InAlPSb (P3m1)
functional: r2SCAN meta-GGA
shear modulus (Hill average): 32.15 GPa
Young's modulus (Hill average): 82.04 GPa
elastic constant C11: 107.6 GPa
elastic constant C12: 42.19 GPa
elastic constant C13: 29.52 GPa

orthorhombic Ba2CdHgTe4 (Pmn2_1, no. 31)
functional: MACE-MPA-0 (machine-learned potential)
shear modulus (Hill average): 9.49 GPa
Young's modulus (Hill average): 24.99 GPa
Poisson's ratio (Hill average): 0.316
longitudinal speed of sound in a polycrystal: 2.476 km/s
transverse speed of sound in a polycrystal: 1.284 km/s
elastic Debye temperature: 125.5 K

orthorhombic Sc2ZrAs2Se2 (Pmmm, no. 47)
functional: PET-OMAD-S (machine-learned potential)
shear modulus (Hill average): 43.77 GPa
Young's modulus (Hill average): 112.2 GPa

tetragonal NbP (I4_1md, no. 109)
functional: rev-vdW-DF2
shear modulus (Hill average): 110.1 GPa
Young's modulus (Hill average): 276.8 GPa
elastic constant C11: 330.9 GPa
elastic constant C12: 150.3 GPa
elastic constant C13: 123.6 GPa
elastic constant C33: 269.0 GPa
observed: C11 = 350 GPa (tetragonal non-centrosymmetric, single crystal, 77 K, ultrasound pulse-echo), C33 = 280 GPa (tetragonal, 1.8 K, ultrasound pulse-echo with density)

low cristobalite (SiO2)
functional: r2SCAN meta-GGA
shear modulus (Hill average): 42.48 GPa
Young's modulus (Hill average): 64.86 GPa
elastic constant C11: 57.64 GPa
elastic constant C12: 4.62 GPa
elastic constant C13: -9.00 GPa
elastic constant C33: 46.72 GPa
observed: shear modulus = 39.1 GPa (α-cristobalite, 298 K, Voigt-Reuss-Hill average), Young's modulus = 65 GPa (low cristobalite, 296 K), C11 = 59.4 GPa (Brillouin scattering), C12 = 3.8 GPa (Brillouin scattering), C13 = -4.4 GPa (single crystal, Brillouin scattering), C33 = 42.4 GPa (Brillouin scattering)

NbZr3O8 (Pmm2)
functional: SevenNet-0 (machine-learned potential)
shear modulus (Hill average): 46.05 GPa
Young's modulus (Hill average): 124.6 GPa
Poisson's ratio (Hill average): 0.353
longitudinal speed of sound in a polycrystal: 5.858 km/s
transverse speed of sound in a polycrystal: 2.791 km/s
elastic Debye temperature: 413.2 K

InGaPAs (R3m)
functional: PET-OMat-S (machine-learned potential)
shear modulus (Hill average): 33.74 GPa
Young's modulus (Hill average): 84.87 GPa
elastic constant C11: 108.5 GPa
elastic constant C12: 37.10 GPa
elastic constant C13: 28.06 GPa
elastic constant C33: 122.3 GPa

monoclinic ZnIn4SnN6 (Cm, no. 8)
functional: SevenNet-0 (machine-learned potential)
shear modulus (Hill average): 51.53 GPa
Young's modulus (Hill average): 135.3 GPa